First-principles data

revTPSS run on Sc2MnAgC (P4/mmm) finished: V/N = 15.9 Å³/atom
DFT-r2SCAN run on CsHI2 (I4/mcm) finished: V/N = 42.9 Å³/atom
DFT-r2SCAN run on LaCrO4 (I41/a) finished: V/N = 13.4 Å³/atom
DFT (LDA) run on Cd2SSe (R3m) finished: V/N = 20.8 Å³/atom
DFT-r2SCAN run on MgHg3S2Se2 (R-3m) finished: V/N = 21.6 Å³/atom
SevenNet-l3i5 (machine-learned potential) run on Na2TlPSe4 (I-42m) finished: V/N = 29.5 Å³/atom
r2SCAN+SOC run on BaZnPbGa2 (Imm2) finished: V/N = 25.0 Å³/atom
r2SCAN+D3(BJ) run on NbTiMoS6 (P3m1), +2% biaxial strain in the (0001) plane finished: V/N = 19.3 Å³/atom
MACE-MPA-0 (machine-learned potential) run on WCuAl (Imma) finished: V/N = 13.6 Å³/atom
DFT-PBEsol run on Y6CoBiSb (P-6), +2% biaxial strain in the (10-10) plane finished: V/N = 26.7 Å³/atom
DFT-r2SCAN run on Mg3Cd3Se4Te2 (P3m1) finished: V/N = 29.7 Å³/atom
DFT-r2SCAN run on epsilon-Cu3Sn (Pmmn), +2.4% uniaxial strain along [010] finished: V/N = 14.2 Å³/atom; vs lab value: unstrained Cu3Sn (Pmmn): volume = 14.05 Å³/atom (diffraction)
DFT-PBEsol run on Be3Zn3S4Te2 (P3m1), -0.75% biaxial strain in the (0001) plane finished: V/N = 19.1 Å³/atom
PET-OMat-S (machine-learned potential) run on VFeGa (I4mm) finished: V/N = 12.8 Å³/atom
DFT-r2SCAN run on MgZnSi (P63/mmc) finished: V/N = 17.8 Å³/atom
DFT-r2SCAN run on TaV2Ni6Zn3 (Cmmm) finished: V/N = 12.0 Å³/atom
MACE-MPA-0 (machine-learned potential) run on Cr4Al11 (P-1), at 4 GPa finished: V/N = 14.2 Å³/atom
r2SCAN+rVV10 run on Mg5S3Te2 (Immm) finished: V/N = 20.8 Å³/atom
rVV10 run on C2N2Te (Cmce) finished: V/N = 21.8 Å³/atom
PET-OMat-S+D3(BJ) (machine-learned potential) run on CSe2 (P42/mnm), at 0.5 GPa (remark: doubtful: it relaxed to a cell whose proportions differ from the given one's by over 8%) finished: V/N = 28.3 Å³/atom
DFT-r2SCAN run on Ti5Mn4Cu (P4/mmm) finished: V/N = 13.3 Å³/atom
HISS run on Co3PtAl2 (Cm) (remark: doubtful) finished: V/N = 13.4 Å³/atom
r2SCAN+rVV10 run on TiSn3SSe7 (Pm), -2.4% biaxial strain in the (001) plane finished: V/N = 24.4 Å³/atom
DFT-r2SCAN run on Ru3PtNiAl5 (P4mm) finished: V/N = 13.2 Å³/atom